Zr2Te (#63), under biaxial strain of -3% in the (010) plane; MACE-MPA-0 (machine-learned potential); V/N: 21 Å³/atom
Ag2TiN2 (P-3m1); HSE06; c33: 207.1 GPa; c44: 34.99 GPa; Hill-averaged Poisson ratio: 0.325; longitudinal wave speed cL in a polycrystal: 5.440 km/s; isotropic aggregate VS: 2.773 km/s; θD from the mean sound velocity: 399.0 K
Ga2TeS (#164); BEEF-vdW; V/N: 29 Å³/atom
C4H6 (#12); AFQMC; cohesive energy: 4.384 eV/atom
Co4PdCu (#174); r2SCAN; DOS within ~0.2 eV of EF: 0.726 states/eV per atom; spin polarisation in the vicinity of the Fermi level: -62.21 %; G_Hill: 54.86 GPa; VRH Young's modulus: 150.7 GPa; c11: 266.3 GPa; c12: 205.6 GPa
Hf2TiNi4Ge4 (Immm); PBEsol; θD from the mean sound velocity: 421.3 K
Mg2RhAl3 (#166); PBEsol; V/N: 17 Å³/atom
FeCo8 (I4/mmm), -1% uniaxial strain along [110]; EAM (force field); energy relative to the unstrained structure: 0.074 meV atom⁻¹; σ (uniaxial, tension positive): -0.544 GPa
RhSbS (#31); r2SCAN; unit-cell edge length a: 3.815 Å; lattice parameter b: 4.982 Å; lattice parameter c: 6.076 Å; density: 7.383 g/cc; average nearest-neighbor distance: 2.458 Å; shortest Sb–X distance (X in the first shell): 2.520 Å [experiment: RhSbS (pyrite-type derivative): density = 7.79 g/cm³ (298 K, ordered, X-ray density)]
VRuGa (#194); r2SCAN; DOS within ~0.2 eV of EF: 0.660 states/eV per atom; G_Hill: 52.86 GPa; VRH Young's modulus: 146.7 GPa; c11: 356.3 GPa; c12: 202.5 GPa; c13: 99.76 GPa
Zr5WZn2 (#139); rMS-RPBEl; computed VBM–CBM gap: 0.0 eV
CuAl2PSe2 (I-4m2); PET-MAD-S 1.6+D3(BJ) (machine-learned potential); G_Hill: 33.31 GPa; VRH Young's modulus: 86.82 GPa; c11: 128.7 GPa; c12: 32.70 GPa; c13: 59.08 GPa; c33: 102.5 GPa
Sc8Pt4Cu2ZnCd (P2/m), -0.8% biaxial strain in the (001) plane; HSE06; DOS within ~0.4 eV of EF: 0.462 states/eV per atom; energy relative to the unstrained structure: 1.420 meV atom⁻¹; mean in-plane stress (negative in compression): -1.623 GPa
Cd3PbSe4 (#221); r2SCAN; Hill-averaged Poisson ratio: 0.298; longitudinal wave speed cL in a polycrystal: 3.744 km/s; isotropic aggregate VS: 2.007 km/s; θD from the mean sound velocity: 229.3 K
paraelectric barium aluminate, under biaxial strain of -1.2% in the (0001) plane; HSE06; computed VBM–CBM gap: 5.7 eV [experiment: BaAl2O4 (P63): optical gap = 6.5 eV (roughly, at 10 K, by ultraviolet excitation spectroscopy, on a powder)]
Sr2Pt3LiSb4 (P-4m2); LDA (remark: doubtful: it includes the strain energy of another functional's geometry); formation enthalpy: -0.8 eV/atom
Na3LaCl6 (#146); r2SCAN (remark: doubtful); directional harmonic mean hole mass ⟨1/mh*⟩⁻¹: 4.764 m₀
Al2B2P3N (P3m1); r²SCAN+SOC; formation enthalpy: -0.6 eV/atom
TiW2Al6 (C222), at 3 GPa; r2SCAN; unit-cell edge length a: 4.849 Å; lattice parameter b: 8.374 Å; lattice parameter c: 6.769 Å; density: 6.976 g/cc; average nearest-neighbor distance: 2.610 Å; shortest Ti–X distance (X in the first shell): 2.697 Å
Ti5Cu3Co2 (#156); PET-OMat-S (machine-learned potential); B0: 107 GPa
lithium sulfide (#194); PET-OMat-S (machine-learned potential); G_Hill: 24.46 GPa; VRH Young's modulus: 60.64 GPa; relative energy E_rel (reference: Fm-3m structure): 174.3 meV atom⁻¹; Hill-averaged Poisson ratio: 0.240; longitudinal wave speed cL in a polycrystal: 6.641 km/s; isotropic aggregate VS: 3.887 km/s
V5Ru4Ir (#123); PET-OMat-S (machine-learned potential); c44: 87.27 GPa; Hill-averaged Poisson ratio: 0.348; longitudinal wave speed cL in a polycrystal: 5.746 km/s; isotropic aggregate VS: 2.775 km/s; θD from the mean sound velocity: 387.7 K
FeIr4 (C2/m), -3% biaxial strain in the (001) plane, other dimensions held; r2SCAN; DOS within ~0.4 eV of EF: 0.717 states/eV per atom; highest spin moment of any atom: 2.888 Bohr magnetons
hexagonal Mn3Ge (P63/mmc), +1.5% uniaxial strain along [0001]; r2SCAN; computed VBM–CBM gap: 0.0 eV [experiment: unstrained Mn3Ge (phase not stated): band gap = 0 eV (a metal, no gap)]
dinickel germanide (#194); RPA@r²SCAN; formation enthalpy: -0.2 eV/atom [experiment: Ni2Ge (Pnma): formation enthalpy = -111 kJ/mol]
Na3Cu3As2Se2S6 (P1); PBEsol; average electron effective mass: 0.22 m₀
Co5Hg (Cmmm); mBEEF; magnetic moment per atom: 1.4 Bohr magnetons per atom
VAlO3 (#194), ↑↓↑↓ spin order; r2SCAN; highest spin moment of any atom: 1.868 Bohr magnetons; relative energy (FM start = 0): 0.405 meV per V atom
Ca2Zn4AlGa3 (#21); HSE06; DOS within ~0.2 eV of EF: 0.281 states/eV per atom
SrNb2S6 (P-31m); HSE06; density: 3.467 g/cc; average nearest-neighbor distance: 2.497 Å; unit-cell edge length a: 6.329 Å; lattice parameter c: 6.431 Å; average distance from the S site to its 2 nearest neighbors: 2.431 Å
C16H24Br4CuN2 (#5), at the lattice parameters of C16H24Cl4CuN2; LDA (remark: doubtful); directional harmonic mean hole mass ⟨1/mh*⟩⁻¹: 4.480 m₀
strontium manganite (#167), FM spin arrangement; PBEsol; magnetic moment per atom: 0.6 Bohr magnetons per atom